[r2SCAN] K3IrO2 [P42/mnm, no. 136]: energy of formation = -1.06 eV per atom
[r2SCAN] CaMgAu5 [I-4m2]: net moment = 0.00 μB per atom
[r2SCAN+U+rVV10] Na2MoCl4 [P4/mmm]: largest atomic moment = 2.57 μB, magnetisation = 0.00 T
[r2SCAN] PaOs [Cmcm, no. 63]: shear modulus = 29 GPa, Young's modulus = 82 GPa
[PBE] IrAl3 [P63/mmc, no. 194]: energy of formation = -0.65 eV per atom
[PBE with spin-orbit coupling, by independent particles and with the shift to HSE06's gap, at 589 nm] Mg3Be2Te5 [Cmc21, no. 36], gap: HSE06, wavelength: 589, thickness: 500: refractive index at 589 nm, if that lies below the direct gap with spin-orbit coupling = 2.64, birefringence at 589 nm, if that lies below the direct gap with spin-orbit coupling = 0.021
[r2SCAN+rVV10] SrZrSiO5 [C2/c]: volume = 13.4 Å³ per atom
[r2SCAN] Ca2ScNbO6 [P21/c, no. 14]: net moment = 0.00 μB per atom
[r2SCAN+U] FeF3 [P4332]: density = 3.13 g/cm³, energy above competing phases = 90 meV/atom [measured: FeF3 (R-3c): density 3.52 g/cm³ (293 K)]
[r2SCAN] Mn2ZnP2 [P-4m2, no. 115]: computed band gap = 0.65 eV
[r2SCAN] Mn2Fe2PdZn [P4/nmm, no. 129]: density = 8.10 g/cm³, energy above competing phases = 51 meV/atom, cohesive energy = 3.73 eV/atom, states at Fermi level = 0.45 per eV per atom
[r2SCAN] La2MnO2Se2 [Ibam, no. 72]: largest atomic moment = 4.06 μB, magnetisation = 0.00 T, lead of parallel spins over the best other order = -251 meV per magnetic atom
[r2SCAN] Li2YPt2As2 [R-3m, no. 166]: energy of formation = -1.01 eV per atom
[r2SCAN] LiCr4O2N3 [R-3m, no. 166]: net moment = 0.00 μB per atom
[r2SCANh] Li3TlO2 [P-3m1]: computed least direct gap = 2.46 eV, density = 6.05 g/cm³, energy above competing phases = 17 meV/atom
[HSE06] antifluorite Ca2Si: computed least direct gap = 1.05 eV [measured: Ca2Si (Pnma): band gap 0.9 eV (298 K)]
[r2SCAN+U] Sr4MnO5 [R3m, no. 160]: volume = 16.2 Å³ per atom
[a Pourbaix diagram (r2SCAN, with tabulated energies of ions and oxides)] aragonite-type PbCO3, pH: 5 9, window: concentration: largest driving force to decompose in water from pH 5 to 9 and from 0.6 to 1 V = 0.03 eV per atom, largest share of its atoms other than O and H that dissolve or leave as gas from pH 5 to 9 and from 0.6 to 1 V = 100 %, volume of the solids with oxygen that it turns into where it is least stable from pH 5 to 9 and from 0.6 to 1 V, over its own = 0.0, log10 of its highest solubility in mol/kg from pH 5 to 9 and from 0.6 to 1 V = -4.5
[r2SCAN+U+rVV10] Rb2MnF5 [P4/mmm, no. 123]: energy of formation = -3.00 eV per atom
[PBEsol, harmonic] NaInF4 [I41/amd, no. 141]: lowest optical phonon at Γ (negative if imaginary) by PBEsol = -47 cm⁻¹, highest phonon at Γ without the LO shift by PBEsol = 461 cm⁻¹, lowest phonon among the waves that double the cell (negative if imaginary) by PBEsol = 45 cm⁻¹, most imaginary phonon (negative, or 0 if there is none) by PBEsol = -47 cm⁻¹, top of the phonon spectrum by PBEsol = 461 cm⁻¹
[PBE] TlBaCl3 [Pnma, no. 62]: computed least direct gap = 3.36 eV
[HSE06] CuO [I4/mmm, no. 139]: computed least direct gap = 3.47 eV, density = 6.10 g/cm³ [measured: CuO (tenorite, C2/c): density 6.5 g/cm³ (mineral specific gravity)]
[PBE] KNa2CuO2 [I4mm, no. 107]: volume = 17.6 Å³ per atom
[r2SCAN+U] Na5Mn6Pd12O36 [Cm, no. 8]: volume = 12.9 Å³ per atom
[r2SCAN] La2MnFeSi2 [P-4m2]: energy of formation = -0.51 eV per atom
[r2SCAN] CsFeSiO4 [F-43m]: largest atomic moment = 3.74 μB, magnetisation = 0.00 T, lead of parallel spins over the best other order = -25 meV per magnetic atom
[r2SCAN+rVV10] BrF5 [I4, no. 79]: density = 3.51 g/cm³, energy above competing phases = 10 meV/atom, cohesive energy = 2.01 eV/atom [measured: BrF5 (solid): density 3.09 g/cm³ (212 K, solid at melting point)]
[r2SCAN+rVV10] Mn3SeS2 [P-62m]: largest atomic moment = 4.22 μB, magnetisation = 0.00 T, lead of parallel spins over the best other order = -220 meV per magnetic atom
[PBE] Zr2Ta3Os2Ir3 [Immm]: net moment = 0.00 μB per atom
[HSE06] PtSeS [P3m1]: computed least direct gap = 1.23 eV
[PBE] Th2RuTe [P63/mmc, no. 194]: density = 9.91 g/cm³, energy above competing phases = -86 meV/atom, cohesive energy = 6.32 eV/atom, states at Fermi level = 0.26 per eV per atom
[PBE] filled skutterudite LaRh4P12: net moment = 0.00 μB per atom